Simulation summary

- Zr3Au3Cu2 in P-62m: HSE06 hybrid DFT cell volume per atom 18.1 Å^3/atom
- tantalum monosulfide in I4_1md: GGA-PBEsol cell volume per atom 15.0 Å^3/atom
- YScS3 in C2/m: HSE06+D3(BJ) cell volume per atom 22.1 Å^3/atom
- Nb3Co2Cu in P-3m1: r2SCAN meta-GGA cell volume per atom 14.2 Å^3/atom
- η-AuSn4 in Ccce, -1.6% uniaxial strain along [001]: r2SCAN+SOC cell volume per atom 25.3 Å^3/atom [observed: unstrained AuSn4 (Aea2): volume = 24.84 Å³/atom (diffraction)]
- CoCuAl in I4mm: BEEF-vdW cell volume per atom 12.1 Å^3/atom
- Al6PAs4Sb in P3m1: GGA-PBEsol cell volume per atom 23.4 Å^3/atom
- Ru2Al3 in I4/mmm, -4.5% biaxial strain in the (110) plane: HSE06 hybrid DFT cell volume per atom 12.6 Å^3/atom
- potassium fluoride in Fm-3m, +1.6% biaxial strain in the (111) plane: SCAN cell volume per atom 18.8 Å^3/atom [observed: unstrained KF (Fm-3m): volume = 19.11 Å³/atom (diffraction)]
- CsKScBiSe4 in P2/m: GGA-PBEsol cell volume per atom 29.2 Å^3/atom
- ZrSe2 in R-3m: rev-vdW-DF2 cell volume per atom 26.1 Å^3/atom
- ZnGa2STe2Se in P1, +0.8% biaxial strain in the (100) plane: PET-MAD-S 1.6 (machine-learned potential) cell volume per atom 27.0 Å^3/atom
- calcium gallate in Fd-3m: GFN1-xTB (tight binding) cell volume per atom 11.3 Å^3/atom [observed: CaGa2O4 (P21/c): volume = 13.29 Å³/atom (diffraction)]
- Ti2TaZrN4 in I4/mmm: r2SCAN meta-GGA cell volume per atom 10.5 Å^3/atom
- Pd2PtSn in P4/mmm, -4.5% biaxial strain in the (001) plane: vdW-DF2 cell volume per atom 18.0 Å^3/atom
- IrAuSn4 in P4/mmm: HSE06 hybrid DFT cell volume per atom 23.0 Å^3/atom